Simulation summary

Au2CuSn3 in C2/m, -3.6% biaxial strain in the (100) plane
functional: BLYP
electronic density of states near the Fermi level (within about 0.4 eV): 0.408 states/eV per atom
total energy per atom referenced to zero strain: 15.57 meV/atom
half-trace of the in-plane stress tensor (compression negative): -3.130 GPa

Hf₄Ti₃N₇ in C2/m, ε = +2% along [010], all other strain components zero
functional: DFT (PBEsol)
electronic density of states near the Fermi level (within about 0.4 eV): 0.383 states/eV per atom
total energy per atom referenced to zero strain: 6.485 meV/atom
uniaxial stress (+ tensile, − compressive): 9.620 GPa

CoNi₄Si₁₀ in I4/mmm, -2% axial strain in the [100] direction
functional: DFT (LDA)
electronic density of states near the Fermi level (within about 0.4 eV): 0.239 states/eV per atom

Sn4S5Te3 in Cm, +3% biaxial strain in the (100) plane
functional: DFT (LDA)
electronic density of states near the Fermi level (within about 0.4 eV): 0.265 states/eV per atom

AuBS2 in Pmc21
functional: optB88-vdW
electronic density of states near the Fermi level (within about 0.4 eV): 0.171 states/eV per atom

Fe₈Co₇Ni in P4/mmm, -1% (001) biaxial strain
functional: r²SCAN+rVV10
electronic density of states near the Fermi level (within about 0.4 eV): 0.495 states/eV per atom
spin polarization P close to the Fermi level: -53.73 %
maximum atom-resolved spin moment: 3.048 Bohr magnetons

Ta₂AsP in P-6m2, P-6m2 ordered phase, 25% dissimilar pairs
functional: DFT (PBEsol)
electronic density of states near the Fermi level (within about 0.4 eV): 0.189 states/eV per atom

BaCoSO in Cmcm, ferromagnetic configuration
functional: DFT (PBE)
electronic density of states near the Fermi level (within about 0.4 eV): 0.606 states/eV per atom
spin polarization P close to the Fermi level: -61.72 %
maximum atom-resolved spin moment: 2.291 Bohr magnetons
expt.: BaCoSO (orthorhombic, BaZnSO type, Cmcm): ordered moment = 2.75 μB (for Co, neutron powder diffraction)

TiNb₇N₈ in P2/m
functional: DFT (PBEsol)
electronic density of states near the Fermi level (within about 0.4 eV): 0.425 states/eV per atom

Sb₃Al₃P₅As in P3m1
functional: DFT (PBEsol)
electronic density of states near the Fermi level (within about 0.4 eV): 0.289 states/eV per atom

Pt4GeSi3 in Cm, +4.5% shear strain between [100] and [001]
functional: DFT (PBEsol)
electronic density of states near the Fermi level (within about 0.4 eV): 0.250 states/eV per atom
total energy per atom referenced to zero strain: 9.406 meV/atom
shearing stress: 4.351 GPa

FeSbS₄ in Cm
functional: DFT (LDA)
electronic density of states near the Fermi level (within about 0.4 eV): 0.780 states/eV per atom
maximum atom-resolved spin moment: 1.641 Bohr magnetons

BiO₂ in I4₁/amd
functional: r²SCAN+rVV10
electronic density of states near the Fermi level (within about 0.4 eV): 0.282 states/eV per atom
total energy relative to the CaF₂-type structure: -8.10 meV/atom

AuO2 in Fd-3m
functional: DFT (LDA)
remark: doubtful
electronic density of states near the Fermi level (within about 0.4 eV): 0.973 states/eV per atom

In₃Al₃N₅P in P3m1, (0001) plane strained biaxially by +2.4%, remaining dimensions unchanged
functional: DFT (LDA)
electronic density of states near the Fermi level (within about 0.4 eV): 0.095 states/eV per atom

LaMn₄Ga₈ in I4/mmm
functional: PW91
electronic density of states near the Fermi level (within about 0.4 eV): 0.578 states/eV per atom
spin polarization P close to the Fermi level: -17.42 %
maximum atom-resolved spin moment: 2.288 Bohr magnetons